Simulation summary

DFT-r2SCAN gives GeO2 (germanium oxide) in I41/amd an electronic dielectric permittivity εel (r2SCAN meta-GGA) of 3.71. In the lab, GeO2 (P42/mnm) shows an electronic permittivity of 4.1 (in the basal plane).